DFT results

PBEsol gives AlGaInAs<sub>3</sub> [P3m1] (cell parameters taken from InGaAlSb<sub>3</sub>) (remark: doubtful) a Hill shear modulus of 24.05 GPa, an E<sub>VRH</sub> of 49.62 GPa, an elastic modulus C<sub>11</sub> of 50.10 GPa, an elastic modulus C<sub>12</sub> of 3.98 GPa, an elastic modulus C<sub>13</sub> of -1.38 GPa and an elastic modulus C<sub>33</sub> of 56.16 GPa. PET-MAD-S 1.6 (machine-learned potential) gives SiGe [P-3m1] (remark: without LO-TO splitting) a top zone-centre optical mode of 485 cm-1. Experimentally, Si0.5Ge0.5 (diamond-type random alloy, Fd-3m) has a highest zone-centre phonon of 490 cm⁻¹ (film, 300 K, Raman scattering).